Simulation summary

According to DFT-HSE06, ψ-Au3In2 ((10-10) in-plane biaxial strain of +1.6%) has a calculated E_g of 0.00 eV.
According to SOGGA11, Cl6 O1 S1 Ti1 in P-1, triclinic ((001) in-plane biaxial strain of -2%) has a calculated E_g of 2.51 eV.
According to optB86b-vdW, Bi3 Cs1 Rb1 in Fmmm, orthorhombic (at the lattice parameters of CsKBi3) has a calculated E_g of 0.00 eV.
According to mBEEF, PdAg4Zn4 in I4/mmm has a calculated E_g of 0.00 eV.
According to BLYP, Mo1 Se4 Ta2 in C2/m, monoclinic has a calculated E_g of 0.00 eV.
According to LAK, Hf1 Si2 Ta2 in P4/mbm, tetragonal has a calculated E_g of 0.00 eV.
At the HSE06+D3(BJ) level, C5H3Cl2HgI2Bi in C2/c, monoclinic shows a calculated E_g of 2.34 eV.
According to DFT-PBEsol, Ga1 In5 P4 Sb2 in Pmm2, orthorhombic ((010) in-plane biaxial strain of -0.8%) has a calculated E_g of 0.00 eV.
At the SCAN0 level, C4H7BrINS2 in Cc shows a calculated E_g of 4.49 eV.
At the GLLB-SC level, Cu2CdHfSe4 in I-42m shows a calculated E_g of 2.25 eV.
At the WC level, Mn2 N1 Ni1 Pt1 in P4/mmm, tetragonal (external pressure of 10 GPa) shows a calculated E_g of 0.00 eV.
At the DFT-HSE06 level, Cr1 Mo3 V8 in C2/m, monoclinic shows a calculated E_g of 0.00 eV.
According to HSEsol, silicon ditelluride in I4/mcm, tetragonal has a calculated E_g of 0.90 eV.
At the DFT-PBEsol level, Ge5 Sn1 in Cm, monoclinic (external pressure of 1.5 GPa) shows a calculated E_g of 0.00 eV.
According to HSE06+D3(BJ), C3H6N8 in P-1, triclinic ((001) in-plane biaxial strain of -1%) has a calculated E_g of 5.22 eV.
According to PBEsol+DMFT, V2Ti2O7 in C2/m (remark: doubtful: differences from other cells or methods may come from unequal k-meshes, smearings or other settings) has a calculated E_g of 1.32 eV.
According to MS0, Co5 Ni1 S8 in F-43m, cubic has a calculated E_g of 0.00 eV.
As measured, unstrained HgO (Pnma) has a band gap of 2.19 eV (powder, photoconductivity). According to HSE06+D3(BJ), montroydite (mercury monoxide) in Pnma, orthorhombic (-2.4% axial strain along [010] at fixed cross-section) has a calculated E_g of 2.10 eV.
According to TASK, Na4 O5 W1 in I4, tetragonal has a calculated E_g of 4.74 eV.
In the lab, FeCo2Ga (Fm-3m) at ambient pressure shows a band gap of 0 eV (metallic, no gap). According to DFT (LDA), Heusler FeCo2Ga (external pressure of 3 GPa) has a calculated E_g of 0.00 eV.
At the DFT-r2SCAN level, Cs1 Cu1 F6 in R-3, rhombohedral ((10-10) in-plane biaxial strain of +0.5%) shows a calculated E_g of 1.31 eV.
According to r²SCAN+rVV10, As1 K2 P1 Pb2 in R3m, rhombohedral has a calculated E_g of 0.56 eV.
According to DFT-HSE06, Ag1 In1 Sr1 in P-62m, hexagonal has a calculated E_g of 0.00 eV.
At the DFT-PBEsol level, TiNb3S6Se2 in R-3m shows a calculated E_g of 0.00 eV.